1. RbIBr<sub>2</sub> (R-3m): PBEsol+D3 (remark: without LO-TO splitting) highest-frequency Γ mode without LO–TO splitting 178 cm^-1
2. Cu<sub>2</sub>Ag<sub>8</sub>Mn (C2/m): PET-OMat-S (machine-learned potential) shear modulus (VRH average) 27.02 GPa, Hill-averaged Young's modulus 73.93 GPa, Poisson's ratio from the Hill-averaged bulk and shear moduli 0.368, isotropic aggregate V<sub>P</sub> 3.681 km/s, isotropic aggregate V<sub>S</sub> 1.681 km/s, Θ<sub>D</sub> (elastic) 221.6 K
3. Pt<sub>2</sub>ZrSe<sub>5</sub>Te (Cm): rev-vdW-DF2 theoretical direct gap E<sub>g</sub>,dir 0.340 eV
4. In<sub>2</sub>CuLiSe<sub>4</sub> (I-42m): DFT-PBEsol theoretical band gap 0.3 eV [experiment: In2CuLiSe4 (alloy, I-42d): band gap 1.5 eV]
5. Pb3Ge6C (R3m): EV93 N(E) within ~0.2 eV of E<sub>F</sub> 0.406 states/eV per atom
6. Cu12In3Sn (P4/mmm): SevenNet-l3i5 (machine-learned potential) bulk modulus B 112 GPa
7. InGaZnO4 (R3m), -1.5% biaxial strain in the (11-20) plane: BLYP (remark: doubtful) reciprocal of the direction-averaged inverse hole effective mass 1.017 m0
8. CuC2N3 (Pnma), +2% biaxial strain in the (001) plane: SevenNet-0 (machine-learned potential) (remark: doubtful: it relaxed to a cell whose proportions differ from the given one's by over 8%) mean in-plane stress σ<sub>∥</sub> (positive = tensile) 0.779 GPa
9. Ba2CuAs2 (Cmc21): DFT-HSE06 theoretical band gap 0.0 eV
10. YSeCl (Pmmn), on the lattice of YSCl: r2SCAN+D3(BJ) theoretical band gap 2.5 eV
11. SrAg2SiTe4 (I222): PET-MAD-S 1.6 (machine-learned potential) bulk modulus B 32 GPa
12. SnHgPb<sub>2</sub>TeSe<sub>3</sub> (Pm), at 3 GPa: DFT-PBEsol N(E) within ~0.2 eV of E<sub>F</sub> 0.190 states/eV per atom
13. Al<sub>5</sub>As<sub>3</sub>Se<sub>3</sub> (Pmm2), at 2 GPa: DFT-r2SCAN mean atomic volume 23 Å³ per atom
14. MgMoIr2 (P4/mmm): DFT-HSE06 (remark: without LO-TO splitting) highest-frequency Γ mode without LO–TO splitting 316 cm^-1
15. hexagonal Laves phase Co<sub>3</sub>Mn<sub>2</sub>Ge (P6<sub>3</sub>/mmc): HSE12s theoretical band gap 0.0 eV
16. CuBa<sub>2</sub>O<sub>2</sub>F<sub>2</sub> (I4/mmm), at 4 GPa: WC N(E) within ~0.2 eV of E<sub>F</sub> 0.105 states/eV per atom
17. CN (Pnnm): HSE06+BSE refractive index n at 589 nm with electron-hole interaction 2.292 [experiment: CN (Pbca): refractive index 1.462 (film, at 670 nm, 100 K, two-laser interferometry)]
18. Ba3Mg6Pt3Ag2Au (Fmm2), +3% biaxial strain in the (010) plane, other dimensions held: r2SCAN+SOC (remark: doubtful: the average over energy may be far from the value at the Fermi level itself, and can even change the other way) N(E) within ~0.4 eV of E<sub>F</sub> 0.427 states/eV per atom
19. YClAt<sub>2</sub> (R3m): r2SCAN+rVV10 theoretical band gap 2.1 eV
20. Na<sub>2</sub>SeS (P6<sub>3</sub>mc), +1.6% biaxial strain in the (10-10) plane, other dimensions held: DFT-r2SCAN effective mass of electrons 0.41 m0
21. In<sub>4</sub>GeBi<sub>2</sub>Te (I-42m): B1WC theoretical band gap 0.0 eV
22. Sr2Ca2Sb2Te (I4/mmm): DFT-PBEsol ΔH<sub>f</sub> -0.9 eV/atom
23. Mn<sub>2</sub>U (Cmcm): DFT-PBEsol (remark: without LO-TO splitting) highest-frequency Γ mode without LO–TO splitting 381 cm^-1
24. Cu<sub>3</sub>V (Fm-3m): DFT-PBEsol ΔH<sub>f</sub> 0.1 eV/atom
25. Cr2B (I4/mcm), +2% biaxial strain in the (001) plane: DFT-r2SCAN N(E) within ~0.2 eV of E<sub>F</sub> 0.812 states/eV per atom, strain energy 12.67 meV per atom, mean in-plane stress σ<sub>∥</sub> (positive = tensile) 10.53 GPa
26. BiOI, sheet: WC reciprocal of the direction-averaged inverse hole effective mass 0.480 m0
27. MoP (P63/mmc), +2% biaxial strain in the (0001) plane: PET-OMat-S (machine-learned potential) lowest optical phonon frequency at Γ (imaginary shown as negative) 155.9 cm^-1
28. VTiZr<sub>2</sub>S<sub>8</sub> (P-3m1), at 2 GPa: SCAN theoretical band gap 0.0 eV
29. CuRu<sub>3</sub> (Pmm2): DFT-PBEsol isotropic aggregate V<sub>S</sub> 3.193 km/s, Θ<sub>D</sub> (elastic) 453.1 K
30. ScN (P4<sub>2</sub>/mnm), on the lattice of GaN: DFT-r2SCAN effective mass of electrons 0.48 m0
31. MnRh2Ga (Fm-3m): AM05 N(E) within ~0.2 eV of E<sub>F</sub> 0.687 states/eV per atom, ⟨v<sub>F</sub>⟩ 2.195 10⁵ m/s, spin polarization P close to the Fermi level 83.85 %, highest spin moment of any atom 3.409 μ_B
32. Be<sub>4</sub>KAs<sub>2</sub>P (C2/m): SevenNet-0 (machine-learned potential) mean atomic volume 17 Å³ per atom